When Mo1 Nb1 W2 (Pmmm, #47) is calculated with PET-OMat-S (machine-learned potential), the cell volume per atom is 16.5 Å³/atom.
When F6 La1 Lu1 (P2/m, #10) is calculated with SevenNet-l3i5 (machine-learned potential), the lowest ω_opt(Γ) (< 0 if imaginary) is -72.66 1/cm.
When ordered Mg0.5Hg0.5WO4 (P2, #3) is calculated with CHGNet 0.3.0 (machine-learned potential) (remark: without LO-TO splitting), the highest Γ-point phonon frequency is 783 1/cm.
When a sheet of Ge1 S4 Sb2 is calculated with HSE06, the calculated lowest direct band-gap energy E_dir is 0.676 eV.
We ran r2SCAN on SiGeP2O (P21) and found that its lattice parameter a is 5.971 Å, its b-axis length is 5.940 Å, its lattice parameter c is 6.046 Å, its D_calc is 3.096 g/cm3, its average nearest-neighbor distance is 1.917 Å and its angle β between the conventional lattice vectors a and c is 116.7 °.
We ran PBE on Al4 Cu1 Ru1 (P21/m, #11) ([001] axis strained uniaxially by +3%) and found that its near-Fermi-level density of states (DOS, window half-width ≈ 0.4 eV) is 0.410 states/eV per atom.
When ZnIn2SiO6 (P-6m2) is calculated with MACE-MPA-0 (machine-learned potential), the lowest ω_opt(Γ) (< 0 if imaginary) is 64.38 1/cm.
When Ba1 O6 Pb1 Ti2 (Amm2, #38) (pressure: 3 GPa) is calculated with PBEsol, the lattice parameter a is 7.826 Å, the b-axis length is 5.588 Å, the lattice parameter c is 5.622 Å, the D_calc is 7.243 g/cm3, the average nearest-neighbor distance is 2.038 Å and the d_min(Pb–first shell) is 2.493 Å.
As measured, unstrained Mn1 Te2 Zn1 (alloy, F-43m) has an optical gap of 2.0 eV (UV-vis-NIR absorption edge). When Mn1 Te2 Zn1 (Cm, #8) (biaxially strained by +1.5% in the (010) plane) is calculated with HSE06, the calculated bandgap is 2.05 eV.
When Al1 Cu1 Ge1 Se4 (I-4, #82) (biaxially strained by -1% in the (100) plane) is calculated with GLLB-SC, the calculated lowest direct band-gap energy E_dir is 1.900 eV.
We ran SCAN on yttrium monotelluride (YTe) (P63/mmc, #194) and found that its near-Fermi-level density of states (DOS, window half-width ≈ 0.2 eV) is 0.668 states/eV per atom and its mean magnitude of the group velocity on the Fermi surface is 3.907 10⁵ m/s.
We ran PBE on Cr1 La2 O6 (I-42m, #121) (in the unit cell of La2MoO6) (remark: doubtful) and found that its average nearest-neighbor distance is 2.019 Å and its mean distance between the chromium site and the 4 closest atoms is 1.663 Å.
When Cr1 Ge1 Se1 Te1 (R3m, #160) is calculated with MACE-MPA-0 (machine-learned potential), the polycrystalline shear modulus in the Voigt-Reuss-Hill approximation is 13.50 GPa, the aggregate Young's modulus Y (VRH) is 36.96 GPa, the C11 is 86.43 GPa, the C12 is 38.49 GPa, the C13 is 34.17 GPa and the C33 is 51.84 GPa.
We ran PBE on Cu1 In1 O1 (P4322, #95) (remark: doubtful: it includes the strain energy of another functional's geometry) and found that its ΔEf is -0.43 eV atom⁻¹.
When Cr1 S8 Sn2 W1 (Pmm2, #25) is calculated with LDA, the calculated bandgap is 0.00 eV.
When rock-salt MgS (Fm-3m) is calculated with r2SCAN, the polycrystalline shear modulus in the Voigt-Reuss-Hill approximation is 57.55 GPa, the aggregate Young's modulus Y (VRH) is 139.2 GPa, the C11 is 151.5 GPa, the C12 is 44.06 GPa and the C44 is 60.27 GPa.